Simulation summary

rocksalt strontium telluride (space group Fm-3m), ε<sub>biax</sub> = +3.6% in the (111) plane by HSE06@PBE -> theoretical smallest direct gap 3.115 eV; vs measured: unstrained SrTe (Fm-3m): smallest direct gap = 3.6 eV (optical spectroscopy)